Computed values

| compound | symmetry | case | functional | remark | result | experimental value |
|---|---|---|---|---|---|---|
| FeNi$_{2}$Ge | P4/mmm | +2% biaxial (001) strain at constant perpendicular cell length | DFT (PBEsol) | not the ground state | mean distance to the closest neighbouring atom 2.541 angstrom; shortest Ni–X distance (X in the first shell) 2.541 angstrom; largest Ni–ligand distance in the first coordination shell 2.546 angstrom | - |
| MnFe3 | P-6m2 | - | DFT (r2SCAN) | doubtful | relative total energy (Cmmm phase taken as zero) -82.62 meV per atom | - |
| MoTiC$_{2}$ | R-3m | - | DFT (PBE) | - | density ρ 6.812 g/cm3; mean distance to the closest neighbouring atom 2.166 angstrom; lattice constant a 3.060 angstrom; lattice parameter c 15.14 angstrom; average Mo-site bond length (6 nearest neighbors) 2.180 angstrom | - |
| HfCoNi$_{2}$Si$_{4}$ | Pm | under an applied pressure of 5 GPa | DFT (PBEsol) | - | N(E) within ~0.2 eV of E$_{F}$ 0.442 states/eV per atom | - |
| rock-salt ScN | - | - | DFT (PBEsol) | - | compression modulus 214 GPa | bulk modulus 221 GPa (powder, synchrotron XRD in a diamond anvil cell to 53.9 GPa) |
| L12-ordered CrPt$_{3}$ | - | - | optB88-vdW | doubtful | average electron speed at the Fermi level 2.841 10⁵ m/s | - |
| Cd2ZnSe3 | I-4m2 | - | RPBE | - | V/N 29 Å³ per atom | - |
| In$_{2}$AlAsSb$_{2}$ | F222 | (001) plane strained biaxially by +3% | PET-OMat-S (machine-learned potential) | - | V/N 26 Å³ per atom | - |
| AlTi$_{2}$VO$_{8}$ | I-4 | - | DFT (PBE) | - | formation energy -2.7 eV atom⁻¹ | - |
| WTaFe$_{2}$ | Fm-3m | - | DFT (PBEsol) | - | C12 232.8 GPa; C44 75.64 GPa; maximum spin magnetic moment on a single atom 1.404 μB; isotropic Poisson ratio (VRH) 0.393; longitudinal sound speed in the polycrystalline material 4.832 km/s; transverse acoustic velocity v$_{T}$ in polycrystalline form 2.029 km/s | - |
| NaMnBi | P4/nmm | +1.5% biaxial (110) strain at constant perpendicular cell length | TASK | - | net spin moment 0.0 Bohr magnetons per atom | - |
| TiMo$_{3}$N$_{4}$ | P2/m | (001) plane strained biaxially by +1.6% | r2SCAN+rVV10 | - | N(E) within ~0.2 eV of E$_{F}$ 0.441 states/eV per atom | - |
| Lu$_{2}$ScAlO$_{6}$ | R-3 | R-3 ordered phase, 36% dissimilar pairs | DFT (PBEsol) | - | V/N 12 Å³ per atom | - |
| ScIn$_{2}$GaN$_{4}$ | Cm | - | DFT (PBEsol) | - | V/N 14 Å³ per atom | - |
| Fe$_{3}$Co$_{2}$Ni | P-3m1 | - | DFT (PBE) | doubtful: it includes the strain energy of another functional's geometry | formation energy 0.0 eV atom⁻¹ | - |
| MnCoNi$_{2}$ | Pmmm | - | DFT (PBEsol) | - | lattice constant a 2.461 angstrom; unit cell dimension b 3.505 angstrom; lattice parameter c 4.940 angstrom; density ρ 9.012 g/cm3; mean distance to the closest neighbouring atom 2.440 angstrom; shortest Co–X distance (X in the first shell) 2.459 angstrom | - |
| SrPbRu$_{2}$O$_{6}$ | I-42m | (110) plane strained biaxially by -0.5% | optB88-vdW | - | net spin moment 0.3 Bohr magnetons per atom | - |
| ZrTa$_{3}$Si$_{2}$ | Pmc2$_{1}$ | (001) plane strained biaxially by +1.5% | DFT (PBEsol) | - | N(E) within ~0.4 eV of E$_{F}$ 0.585 states/eV per atom; E$_{strain}$ 8.013 meV per atom; ⟨σ$_{∥}$⟩ (tension positive) 4.928 GPa | - |
| WC-type MoN | - | - | DFT (PBEsol) | - | electronic DOS g(E$_{F}$) 0.542 states/eV per atom; average electron speed at the Fermi level 6.370 10⁵ m/s | - |
| ScNbSi$_{4}$ | I4/mmm | - | revTPSS | - | N(E) within ~0.2 eV of E$_{F}$ 0.527 states/eV per atom | - |
| Mn$_{4}$Se$_{3}$Te | Pmm2 | - | DFT (r2SCAN) | - | net spin moment 0.0 Bohr magnetons per atom | - |
| HfZr4CN4 | R3m | - | PET-MAD-S 1.6 (machine-learned potential) | - | formation energy -1.8 eV atom⁻¹ | - |
| zinc-blende GaAs | - | - | GW (G0W0@PBE) | - | calculated E$_{g}$^dir 0.570 eV | band gap 1.42 eV (300 K, bulk) |
| AlB2-type HfB$_{2}$ | P6/mmm | under an applied pressure of 12 GPa | DFT (PBEsol) | - | V/N 9 Å³ per atom | HfB2 (P6/mmm) at ambient pressure: volume 9.90 Å³/atom (diffraction) |